Formula	Space group	Case	Theory	Result	measured
InNbO4	P2/c	-	HSE06	computed minimum direct energy gap 4.941 eV	-
Al3In2P2Sb3	Cm	on the lattice of Al3In2As2Sb3	HSE06	computed minimum direct energy gap 1.227 eV	-
C14H4S12	P-1	+1% uniaxial strain along [010]	HSE06+D3	computed minimum direct energy gap 2.163 eV; strain energy 0.040 meV/atom; uniaxial stress σ (positive in tension) 0.131 GPa	-
triclinic C$_{7}$H$_{5}$NO$_{5}$	P$\bar{1}$	(100) plane strained biaxially by +0.8%	DD-r2SCANH	computed minimum direct energy gap 5.173 eV	-
tetragonal BePb$_{2}$STe$_{2}$	I4/mmm	at a pressure of 4.5 GPa	HSE06	computed minimum direct energy gap 1.706 eV	-
triclinic C$_{14}$H$_{12}$O$_{8}$S$_{4}$	P$\bar{1}$	-0.5% uniaxial strain parallel to [001]	HSE06+D3(BJ)	computed minimum direct energy gap 1.616 eV; harmonic mean of the directional hole effective masses 2.161 m_0	-
alpha-WCl$_{6}$	-	[1$\bar{1}$00], [11$\bar{2}$0] shear strain component = +4.5%	rev-vdW-DF2	computed minimum direct energy gap 1.592 eV	-
Y3ScO6	R-3	-	DD-RSH-CAM	computed minimum direct energy gap 7.473 eV	-
CO2	P6222	-	GW (G₀W₀@r2SCAN)	computed minimum direct energy gap 9.820 eV	-
orthorhombic Zn$_{5}$MgS$_{6}$	C222	-1% uniaxial strain parallel to [001]	GW (G₀W₀@PBEsol)	computed minimum direct energy gap 3.439 eV; median photon energy hν for optical transitions 7.532 eV	-
chalcopyrite InLiTe$_{2}$	-	-	PBEsol	computed minimum direct energy gap 1.468 eV	band gap 1.46 eV (chalcopyrite)
α-cristobalite GeO$_{2}$	P4$_{1}$2$_{1}$2	uniaxially strained by -2.4% along [110], zero transverse strain	evGW0@r2SCAN	computed minimum direct energy gap 6.692 eV	unstrained GeO2 (rutile, P42/mnm): band gap 4.6 eV (single crystal, spectroscopic ellipsometry)